Calculated properties

CoPt (Pm-3m, no. 221) by SevenNet-l3i5 (machine-learned potential) (remark: doubtful: the cell is unstable against strain in DFT) → elastic stiffness c11 153.0 GPa, elastic stiffness c12 233.9 GPa, elastic stiffness c44 152.9 GPa
MnFePtPd (P4mm, no. 99) by MACE-MPA-0 (machine-learned potential) (remark: not the ground state) → elastic stiffness c11 176.7 GPa, elastic stiffness c12 235.6 GPa, elastic stiffness c13 145.0 GPa, elastic stiffness c33 240.6 GPa, elastic stiffness c44 85.39 GPa
Sn2N2S (P63/mmc, no. 194) by PET-MAD-S 1.6 (machine-learned potential) (remark: doubtful: the cell is unstable against strain in DFT) → elastic stiffness c11 135.8 GPa, elastic stiffness c12 228.1 GPa, elastic stiffness c13 101.8 GPa, elastic stiffness c33 200.9 GPa, elastic stiffness c44 -38.87 GPa
ZnSn3O4 (P4mm) by MACE-MPA-0+D3(BJ) (machine-learned potential) → elastic stiffness c11 89.78 GPa, elastic stiffness c12 69.37 GPa, elastic stiffness c13 19.79 GPa, elastic stiffness c33 25.20 GPa, elastic stiffness c44 -14.03 GPa
Heusler CrFe2Al by r2SCAN (remark: doubtful) → elastic stiffness c11 103.5 GPa, elastic stiffness c12 174.7 GPa, elastic stiffness c44 112.8 GPa
LaSc3O6 (P3m1, no. 156) by MACE-MPA-0 (machine-learned potential) → elastic stiffness c11 202.9 GPa, elastic stiffness c12 141.4 GPa, elastic stiffness c13 94.64 GPa, elastic stiffness c33 167.9 GPa, elastic stiffness c44 79.20 GPa
TiRh2Al (P4/mmm, no. 123) by r2SCAN (remark: doubtful: the cell is unstable against strain in DFT) → elastic stiffness c11 318.5 GPa, elastic stiffness c12 140.5 GPa, elastic stiffness c13 168.6 GPa, elastic stiffness c33 296.2 GPa, elastic stiffness c44 100.8 GPa
Cu (copper) (I4/mmm, no. 139) by r2SCAN (remark: doubtful: the cell is unstable against strain in DFT) → elastic stiffness c11 152.7 GPa, elastic stiffness c12 171.1 GPa, elastic stiffness c13 160.3 GPa, elastic stiffness c33 170.3 GPa, elastic stiffness c44 105.7 GPa
GaBAsSb (P3m1, no. 156) by PET-MAD-S 1.6 (machine-learned potential) (remark: doubtful: it relaxed to a cell whose proportions differ from the given one's by over 8%) → elastic stiffness c11 139.6 GPa, elastic stiffness c12 56.53 GPa, elastic stiffness c13 11.78 GPa, elastic stiffness c33 37.49 GPa, elastic stiffness c44 -7.31 GPa
Li3AuO2 (R-3c, no. 167) by MACE-MPA-0+D3(BJ) (machine-learned potential) → elastic stiffness c11 84.46 GPa, elastic stiffness c12 50.92 GPa, elastic stiffness c13 41.00 GPa, elastic stiffness c33 319.9 GPa, elastic stiffness c44 -32.39 GPa
fcc niobium by vdW-DF-cx (remark: doubtful: the cell is unstable against strain in DFT) → elastic stiffness c11 -26.23 GPa, elastic stiffness c12 280.4 GPa, elastic stiffness c44 -66.31 GPa
Ag (Fm-3m) by PBE (remark: doubtful) → elastic stiffness c11 110.5 GPa, elastic stiffness c12 80.88 GPa, VRH Poisson's ratio 0.362, aggregate compressional wave velocity VP 3.562 km/s; vs experiment: C11 = 124 GPa (single crystal, 300 K), C12 = 93.4 GPa (single crystal, 293 K), Poisson's ratio = 0.38 (298 K), longitudinal speed of sound = 3.65 km/s (polycrystal, 295 K)
Ga5YN6 (P3m1, no. 156) by PBE (remark: doubtful: the cell is unstable against strain in DFT) → elastic stiffness c11 267.8 GPa, elastic stiffness c12 91.50 GPa, elastic stiffness c13 81.07 GPa, elastic stiffness c33 311.0 GPa, elastic stiffness c44 -52.92 GPa
RbGaCuAs2 (P-4m2, no. 115) by PET-MAD-S 1.6 (machine-learned potential) → elastic stiffness c11 54.62 GPa, elastic stiffness c12 17.15 GPa, elastic stiffness c13 22.73 GPa, elastic stiffness c33 79.30 GPa, elastic stiffness c44 -203.0 GPa
HgPbSe2 (P3m1, no. 156) by PBE → elastic stiffness c11 42.64 GPa, elastic stiffness c12 26.81 GPa, elastic stiffness c13 26.98 GPa, elastic stiffness c33 48.99 GPa, elastic stiffness c44 -5.57 GPa
Ba (Fm-3m) by PET-OMat-S (machine-learned potential) → elastic stiffness c11 7.73 GPa, elastic stiffness c12 7.57 GPa, elastic stiffness c44 7.69 GPa
ZrSi4Ge5 (I-4m2, no. 119) by SevenNet-0 (machine-learned potential) → elastic stiffness c11 104.2 GPa, elastic stiffness c12 54.31 GPa, elastic stiffness c13 68.14 GPa, elastic stiffness c33 120.5 GPa, elastic stiffness c44 -228.6 GPa
ScS (scandium monosulfide) (Fm-3m, no. 225), on the lattice of LaS by PET-OMat-S (machine-learned potential) → elastic stiffness c11 7.01 GPa, elastic stiffness c12 11.77 GPa, elastic stiffness c44 20.53 GPa
PtNiGe3 (P3m1, no. 156) by SevenNet-0 (machine-learned potential) → elastic stiffness c11 123.1 GPa, elastic stiffness c12 128.8 GPa, elastic stiffness c13 103.3 GPa, elastic stiffness c33 128.4 GPa, elastic stiffness c44 -6.18 GPa
NaNbS3 (R3c, no. 161) by r2SCAN (remark: doubtful: the cell is unstable against strain in DFT) → elastic stiffness c11 85.67 GPa, elastic stiffness c12 45.92 GPa, elastic stiffness c13 31.89 GPa, elastic stiffness c33 62.36 GPa, elastic stiffness c44 0.12 GPa
MgPbCSe (R3m, no. 160) by MACE-MPA-0 (machine-learned potential) → elastic stiffness c11 56.86 GPa, elastic stiffness c12 21.85 GPa, elastic stiffness c13 20.42 GPa, elastic stiffness c33 92.76 GPa, elastic stiffness c44 -1.37 GPa
MnCoNi2 (R3m, no. 160) by MACE-MPA-0 (machine-learned potential) → elastic stiffness c11 309.1 GPa, elastic stiffness c12 131.5 GPa, elastic stiffness c13 78.77 GPa, elastic stiffness c33 322.4 GPa, elastic stiffness c44 47.65 GPa
Au2O (Pn-3m) by LDA → elastic stiffness c11 133.6 GPa, elastic stiffness c12 130.5 GPa, elastic stiffness c44 -0.71 GPa
NaBr (sodium bromide) (Pm-3m, no. 221) by PET-MAD-S 1.6 (machine-learned potential) → elastic stiffness c11 73.01 GPa, elastic stiffness c12 -0.75 GPa, elastic stiffness c44 -3.44 GPa
W (tungsten) (Fm-3m, no. 225) by r2SCAN (remark: doubtful: the cell is unstable against strain in DFT) → elastic stiffness c11 6.60 GPa, elastic stiffness c12 447.2 GPa, elastic stiffness c44 -208.4 GPa
Li5BiO (F-43m, no. 216) by MACE-MPA-0 (machine-learned potential) → elastic stiffness c11 51.21 GPa, elastic stiffness c12 11.30 GPa, elastic stiffness c44 -6.41 GPa
PtCu6Al (R-3m, no. 166) by SevenNet-l3i5 (machine-learned potential) → elastic stiffness c11 224.9 GPa, elastic stiffness c12 127.0 GPa, elastic stiffness c13 83.27 GPa, elastic stiffness c33 233.8 GPa, elastic stiffness c44 20.62 GPa
NiPt (Pm-3m) by PET-OMat-S (machine-learned potential) (remark: doubtful: the cell is unstable against strain in DFT) → elastic stiffness c11 157.0 GPa, elastic stiffness c12 238.7 GPa, elastic stiffness c44 138.8 GPa
LiVOS (P3m1, no. 156) by PET-OMat-S (machine-learned potential) (remark: doubtful: it relaxed to a cell whose proportions differ from the given one's by over 8%) → elastic stiffness c11 99.31 GPa, elastic stiffness c12 114.0 GPa, elastic stiffness c13 19.46 GPa, elastic stiffness c33 140.7 GPa, elastic stiffness c44 -224.5 GPa
W2CSi (R-3m, no. 166) by PET-OMat-S (machine-learned potential) → elastic stiffness c11 288.8 GPa, elastic stiffness c12 169.8 GPa, elastic stiffness c13 221.9 GPa, elastic stiffness c33 348.4 GPa, elastic stiffness c44 11.68 GPa
Sn3Ge2C (P3m1) by PET-OMat-S (machine-learned potential) → elastic stiffness c11 69.76 GPa, elastic stiffness c12 39.98 GPa, elastic stiffness c13 17.42 GPa, elastic stiffness c33 68.81 GPa, elastic stiffness c44 -2.76 GPa
La2YLuO6 (P3m1, no. 156) by MACE-MPA-0 (machine-learned potential) → elastic stiffness c11 180.7 GPa, elastic stiffness c12 139.1 GPa, elastic stiffness c13 87.77 GPa, elastic stiffness c33 147.9 GPa, elastic stiffness c44 64.33 GPa